| Crystal | Symmetry | Case | Theory | Remark | Result | measured |
|---|---|---|---|---|---|---|
| HfS2 | P63/mmc | - | r2SCAN+rVV10 | - | median optical transition energy E$_{med}$ 5.533 eV | - |
| MoIr7 | P-6m2 | on the lattice of MoCo7 | DFT (r2SCAN) | - | C44 265.6 GPa; ν$_{H}$ 0.339; polycrystalline longitudinal sound velocity 7.708 km s⁻¹; transverse wave speed c$_{T}$ in a polycrystalline solid 3.801 km s⁻¹; θ$_{D}$ from the mean sound velocity 568.9 K | - |
| triclinic Ga$_{2}$AuAgS$_{8}$ | P$\bar{1}$ | - | r2SCAN+SOC | - | D(E) averaged from about 0.4 eV below to about 0.4 eV above E$_{F}$ 0.350 states/eV per atom | - |
| tetragonal WNb$_{3}$Ta$_{4}$ | P4/mmm | under uniaxial strain of -1.6% in the [100] direction | r2SCAN-L | - | D(E) averaged from about 0.2 eV below to about 0.2 eV above E$_{F}$ 1.297 states/eV per atom | - |
| TaW3S7Te | P3m1 | +3% uniaxial strain along [11-20], other dimensions held | rev-vdW-DF2 | - | D(E) averaged from about 0.4 eV below to about 0.4 eV above E$_{F}$ 0.212 states/eV per atom; energy relative to the unstrained structure 10.43 meV per atom; stress along the uniaxial loading direction (positive for tension) 5.736 GPa | - |
| tetragonal V$_{2}$La$_{3}$O$_{7}$ | I4/mmm | - | mBEEF | not the ground state; doubtful: it includes the strain energy of another functional's geometry | formation energy -3.26 eV atom⁻¹ | - |
| orthorhombic germanium monosulfide | - | applied [010]–[001] shear of +3.6% | DFT-LDA | doubtful | extinction coefficient at 589 nm 1.145 | - |
| Al4NP2Sb | Amm2 | +1.5% shear strain between [010] and [001] | DFT (r2SCAN) | - | ⟨d$_{NN}$⟩ 2.177 Å; shortest N–X distance (X in the first shell) 1.965 Å; largest N–ligand distance in the first coordination shell 2.176 Å | - |
| tetragonal Al$_{10}$RhCuNi$_{8}$ | I4/mmm | +1.5% isotropic strain within the (001) plane | DFT (r2SCAN) | - | D(E) averaged from about 0.4 eV below to about 0.4 eV above E$_{F}$ 0.409 states/eV per atom; energy relative to the unstrained structure 3.269 meV per atom; mean in-plane stress σ$_{∥}$ (positive = tensile) 2.614 GPa | - |
| orthorhombic Ir$_{2}$Au$_{3}$PtFe$_{2}$ | Pmmm | under biaxial strain of +1.6% in the (010) plane, other dimensions fixed | MACE-MPA-0 (machine-learned potential) | - | energy relative to the unstrained structure 9.543 meV per atom; mean in-plane stress σ$_{∥}$ (positive = tensile) 5.863 GPa | - |
| tetragonal Bi$_{2}$LaO$_{4}$Cl | P4/mmm | +1% isotropic strain within the (001) plane | DFT (r2SCAN) | - | cell length a 3.995 Å; c-axis lattice parameter 9.078 Å; density ρ 7.521 g/cm³; ⟨d$_{NN}$⟩ 2.439 Å; shortest Cl–X distance (X in the first shell) 3.447 Å; largest Cl–ligand distance in the first coordination shell 3.995 Å | unstrained Bi2LaO4Cl (P4/mmm): a = 3.955, c = 9.127 Å (X-ray and neutron powder diffraction) |
| LaRh2O6 | P-31m | +1.2% biaxial strain in the (10-10) plane | PBEsol+DMFT | - | computed energy band gap 0.00 eV | - |
| orthorhombic CdPb$_{3}$Se$_{4}$ | Amm2 | pressurized to 4 GPa | DFT (r2SCAN) | - | computed min. direct gap 0.895 eV | - |
| hexagonal La$_{2}$RbCsO$_{4}$ | P$\bar{6}$m2 | uniaxial strain ∥ [1$\bar{1}$00]: -3%, transverse dimensions constant | hybrid DFT (HSE06) | - | computed energy band gap 4.37 eV | - |
| trigonal Zn$_{2}$Cr$_{4}$CAs | P$\bar{3}$m1 | - | BLYP | - | magnetic moment 0.02 Bohr magnetons per atom | - |
| orthorhombic Ag$_{2}$RbCsSSe | Amm2 | - | BLYP+D3 | - | average electron effective mass 0.45 m₀ | - |